First-principles data

With PET-OMat-S (machine-learned potential), we obtain for Hf<sub>3</sub>Sn (space group No. 223) a volume of 21.8 Å³/atom.
Calculations on PtSi4 (space group Ccce) (at 2.5 GPa) with PET-OMAD-S (machine-learned potential) yield a volume of 14.9 Å³/atom.
With PBEsol, we obtain for MnFe<sub>2</sub>Ni<sub>8</sub> (space group No. 12) a lattice constant a of 12.59 Å, a lattice constant b of 3.504 Å, a lattice constant c of 5.540 Å, a density of 8.964 g/cm³, a mean distance to the nearest neighbour of 2.446 Å and a β of the conventional cell of 105.4 °.
With MEAM (force field), we obtain for Mn<sub>6</sub>Co<sub>7</sub> (space group No. 166) a volume of 11.7 Å³/atom.
Calculations on La4In3 (space group R-3) with PBEsol yield a lattice constant a of 14.57 Å, a lattice constant c of 6.777 Å, a density of 7.196 g/cm³ and a mean distance to the nearest neighbour of 3.195 Å.
With WC, we obtain for LiYNiSn (space group F-43m) a lowest optical phonon at the zone centre (negative if imaginary) of 144.4 cm⁻¹.
With SevenNet-l3i5 (machine-learned potential), we obtain for PbNi<sub>2</sub>F<sub>6</sub> (space group No. 162) (remark: without LO-TO splitting) a highest zone-center phonon frequency of 445 cm-1.
Calculations on Sc4N2Te3 (space group Pnma) (+3% uniaxial strain along [100]) with HSE06 yield a calculated smallest direct gap of 1.679 eV, an energy relative to the unstrained cell of 5.498 meV/atom and a uniaxial stress, positive in tension of 2.563 GPa.
With MACE-MPA-0 (machine-learned potential), we obtain for Hf<sub>2</sub>Sn (space group No. 139) (+1.5% biaxial strain in the (001) plane) a volume of 22.0 Å³/atom.
Calculations on Cs2PbGe2Te4 (space group C2/m) with PBEsol yield a formation energy of -0.49 eV/atom.
With PBEsol, we obtain for Fr2NaLiSe2 (space group P-4m2) (+3% uniaxial strain along [100]) a median energy of the optical transitions of 5.163 eV, an energy relative to the unstrained cell of 2.181 meV/atom and a uniaxial stress, positive in tension of 0.755 GPa.
With PBEsol, we obtain for HfMnIrRh (space group No. 216) an elastic Debye temperature of 295.9 K.
With HSE12s, we obtain for barium iron tantalate (Ba<sub>2</sub>FeTaO<sub>6</sub>) (space group No. 123) (+1.6% biaxial strain in the (001) plane, other dimensions held) (remark: not the ground state) a largest spin moment on one atom of 4.348 μB.
With LDA, we obtain for L12 TiRh<sub>3</sub> (+3.6% biaxial strain in the (110) plane, other dimensions held) (remark: doubtful: the k-mesh, or the interpolation on it, may be too coarse) a density of states within about 0.2 eV of the Fermi level of 1.079 states/eV per atom.
With PBEsol, we obtain for NdPt<sub>2</sub>SiGe (space group No. 107) (+2.4% shear strain between [001] and [100]) a spin polarisation near the Fermi level of 50.24 %, a largest spin moment on one atom of 3.035 μB, an energy relative to the unstrained cell of 1.584 meV/atom and a shear stress of 1.373 GPa.
With MACE-MPA-0 (machine-learned potential), we obtain for RhNiAgRu<sub>3</sub> (space group No. 38) (remark: without LO-TO splitting) a highest zone-center phonon frequency of 262 cm-1.
With r2SCAN, we obtain for Mg<sub>2</sub>SnS<sub>4</sub> (space group No. 164) an elastic constant C13 of 29.52 GPa, an elastic constant C33 of 139.8 GPa, an elastic constant C44 of 23.01 GPa, a Poisson's ratio (Hill average) of 0.293, a longitudinal speed of sound in a polycrystal of 5.277 km/s and a transverse speed of sound in a polycrystal of 2.854 km/s.
Calculations on C24H28N2O4 (space group C2/c) with SCAN0 yield a calculated band gap of 3.23 eV.
With optB88-vdW, we obtain for lithium metagallate (LiGaO<sub>2</sub>) (space group No. 166) a volume of 11.3 Å³/atom. Measurements on LiGaO2 (Pna21) find a volume of 10.75 Å³/atom (diffraction).
With r2SCAN, we obtain for InGaBi<sub>2</sub> (space group No. 156) a density of 7.086 g/cm³, a mean distance to the nearest neighbour of 2.801 Å, a lattice constant a of 4.621 Å, a lattice constant c of 7.635 Å and a mean distance from the Bi site to its 4 nearest neighbours of 2.842 Å.
Calculations on Sr<sub>4</sub>CaCd (space group No. 123) with HSE06 yield a lowest optical phonon at the zone centre (negative if imaginary) of 39.67 cm⁻¹.
Calculations on TiNb<sub>2</sub>Ru<sub>4</sub>Al (space group No. 166) with HSE06 yield a bulk modulus of 259 GPa.
With r2SCAN, we obtain for NbMnFe (space group No. 74) (+1% uniaxial strain along [100]) a lattice constant a of 4.718 Å, a lattice constant b of 4.844 Å, a lattice constant c of 6.678 Å, a density of 8.863 g/cm³, a mean distance to the nearest neighbour of 2.495 Å and a shortest distance from Mn to its first shell of neighbours of 2.359 Å.
With rev-vdW-DF2, we obtain for 3R-tantalum disulphide (space group No. 160) (+1% biaxial strain in the (0001) plane) a density of states within about 0.2 eV of the Fermi level of 0.807 states/eV per atom, a mean Fermi velocity of 2.526 10⁵ m/s, an energy relative to the unstrained cell of 2.994 meV/atom and a mean in-plane stress, positive in tension of 2.527 GPa.